{"formula": "ZnInAsTe", "sg": "R3m", "xc": "HSE06 hybrid DFT", "calculated min. direct gap [eV]": 0.94, "calculated Eg^SOC [eV]": 0.74}
{"formula": "monoclinic Hf₆RuMo₁₁O₄₈", "sg": "No. 8", "xc": "r2SCAN+rVV10", "E_f [eV/atom]": -2.47}
{"formula": "LiRu3Al4", "sg": "Im-3m", "xc": "r2SCAN meta-GGA", "magnetic moment [μ_B/atom]": 0.00}
{"formula": "rhombohedral PtB", "sg": "No. 166", "case": "fluorine at an interstitial site (Fᵢ)", "xc": "r2SCAN meta-GGA", "remark": "with the framework broken", "binding energy Eb of one inserted F atom [eV]": 0.39}
{"formula": "monoclinic Sc₄ZrN₅", "sg": "No. 12", "case": "(101) surface", "xc": "r2SCAN meta-GGA", "surface energy per unit area [J m⁻²]": 1.45}
{"formula": "Ba3SnO4", "sg": "P21/c", "case": "(101) surface, slab: large", "xc": "the study of adsorption in HSE06 (starting from r2SCAN's structures)", "HSE06-calculated hydrogen adsorption energy ΔE_H [eV]": 0.16}
{"formula": "anti-rutile Ti₂N", "case": "(310) surface", "xc": "DFT (PBEsol)", "work function [eV]": 4.09}
{"formula": "orthorhombic La₂ZrO₅", "sg": "No. 62", "xc": "r2SCAN meta-GGA", "calculated min. direct gap [eV]": 4.65}
{"formula": "chalcopyrite MgSnP₂", "xc": "derived from HSE06, and from the study of doping limits (r2SCAN+rVV10, against HSE06's band edges)", "doping-limit window width [eV]": 1.25}
{"formula": "hexagonal Cd₅Sn", "sg": "No. 187", "xc": "r2SCAN+rVV10", "E_f [eV/atom]": 0.07}
{"formula": "orthorhombic LaPdSn₂", "sg": "No. 63", "case": "(110) surface", "xc": "r2SCAN meta-GGA", "surface energy per unit area [J m⁻²]": 0.89}
{"formula": "α-SnS", "sg": "Pnma", "case": "(011) surface", "xc": "r2SCAN+rVV10", "surface energy per unit area [J m⁻²]": 0.41}
{"formula": "orthorhombic Ag₂CdGeS₄", "sg": "No. 33", "xc": "DD-r2SCANH with spin-orbit coupling", "calculated VBM–CBM gap [eV]": 2.32, "lab value": "optical gap = 2.32 eV (at an unstated temperature, by diffuse reflectance spectroscopy)"}
{"formula": "NaIn", "sg": "Fd-3m", "xc": "r2SCAN meta-GGA", "mean atomic volume [Å^3/atom]": 24.5, "lab value": "volume = 24.63 Å³/atom (diffraction)"}
{"formula": "tetragonal Zn₄TeSe₃", "sg": "No. 121", "xc": "G₀W₀@r2SCAN (with r2SCAN's spin-orbit coupling added)", "calculated smallest direct gap from G0W0 with spin-orbit coupling [eV]": 2.38, "calculated difference between the direct and fundamental band gaps (G0W0+SOC) [eV]": 0.00}
{"formula": "rhombohedral Pt₂Te₃", "sg": "No. 166", "xc": "r2SCAN+rVV10", "mean atomic volume [Å^3/atom]": 24.1, "lab value": "volume = 23.54 Å³/atom (diffraction)"}
{"formula": "tetragonal MgAl₂Te₄", "sg": "No. 82", "xc": "HSE06 hybrid DFT", "calculated VBM–CBM gap [eV]": 3.00}
{"formula": "orthorhombic LiMg₁₄AlO₁₆", "sg": "No. 47", "xc": "r2SCAN meta-GGA", "mean atomic volume [Å^3/atom]": 9.2}
{"formula": "orthorhombic NbNi", "sg": "No. 51", "xc": "r2SCAN+rVV10", "weighted surface energy of the Wulff shape [J m⁻²]": 2.708, "percentage of total facet area from the dominant form in the equilibrium morphology [%]": 21, "Wulff shape flatness": 1.06, "Wulff shape elongation": 1.03, "sphericity of the Wulff shape": 0.97, "formation energy at a particle size of 5 nm [eV/atom]": 0.162}
{"formula": "orthorhombic MoAlGe", "sg": "No. 22", "case": "(100) surface", "xc": "r2SCAN meta-GGA", "surface energy per unit area [J m⁻²]": 2.18}
{"formula": "orthorhombic ZrNb₂C₃", "sg": "No. 71", "case": "rich: C", "xc": "DFT (PBEsol)", "surface energy of the most stable facet and termination in the C-rich limit [J m⁻²]": 1.73, "electron work function for the energetically most favorable surface orientation and termination in the carbon-rich limit [eV]": 3.54}
{"formula": "orthorhombic Hf₂ZrN₄", "sg": "No. 63", "case": "(001) surface", "xc": "r2SCAN meta-GGA", "surface energy per unit area [J m⁻²]": 1.57}
{"formula": "triclinic Pb₁₅Tm₈MgSb₈O₄₈", "sg": "No. 1", "case": "(101̄) surface", "xc": "r2SCAN meta-GGA", "surface energy per unit area [J m⁻²]": 0.82}
{"formula": "defect chalcopyrite HgAl₂S₄", "xc": "r2SCAN meta-GGA", "shear modulus of elasticity [GPa]": 23, "E [GPa]": 59}
{"formula": "monoclinic Li₃TaO₄", "sg": "No. 13", "xc": "r2SCAN meta-GGA", "ρ [g cm⁻³]": 5.93, "energy relative to the most stable decomposition products [meV atom⁻¹]": -25, "atomization energy per atom [eV/atom]": 5.72}
{"formula": "orthorhombic Nb₃Ni₃Ga₂", "sg": "No. 63", "case": "(011) surface, non-spin-polarized", "xc": "r2SCAN meta-GGA", "surface energy per unit area [J m⁻²]": 2.25}
{"formula": "orthorhombic Ga₅Ge", "sg": "No. 65", "case": "(100) surface", "xc": "r2SCAN meta-GGA", "work function [eV]": 4.21}
{"formula": "trigonal SrAg₂Se₂", "sg": "No. 164", "xc": "r2SCAN+rVV10", "E_f [eV/atom]": -1.02}
{"formula": "Y7HgS5", "sg": "Cmcm", "case": "(130) surface", "xc": "r2SCAN+rVV10", "surface energy per unit area [J m⁻²]": 1.00}
{"formula": "orthorhombic Mn₅Fe", "sg": "No. 65", "xc": "r2SCAN meta-GGA", "B0 [GPa]": 81}
{"formula": "orthorhombic Mg₂CdZn₂Se₅", "sg": "No. 44", "xc": "an optimally tuned hybrid with spin-orbit coupling", "calculated VBM–CBM gap [eV]": 3.06}
{"formula": "monoclinic HfTe₃", "sg": "No. 11", "case": "(001) surface", "xc": "rev-vdW-DF2", "work function [eV]": 5.06}